SOGGA run on CdGa2S3Se (space group P1) finished: volume = 22.6 Å³/atom
MS-B86bl run on dicalcium cuprate (space group Immm) finished: volume = 13.0 Å³/atom [lab value: volume = 12.56 Å³/atom (diffraction)]
optPBE-vdW run on BiNaO6Sc2 (space group R3) finished: volume = 13.2 Å³/atom
r2SCAN run on TiAlSb (space group P4/nmm) finished: volume = 19.5 Å³/atom
PBEsol run on LiRhTe2 (space group P-3m1) finished: volume = 20.8 Å³/atom
LDA run on MoS3Se5W3 (space group P3m1), at a pressure of 1.5 GPa finished: volume = 18.1 Å³/atom
TM run on A15 Nb3Pt (space group Pm-3n) finished: volume = 17.1 Å³/atom [lab value: volume = 16.96 Å³/atom (diffraction)]
optPBE-vdW run on paramontroseite VO2 (space group Pnma) finished: volume = 10.8 Å³/atom [lab value: volume = 11.21 Å³/atom (diffraction)]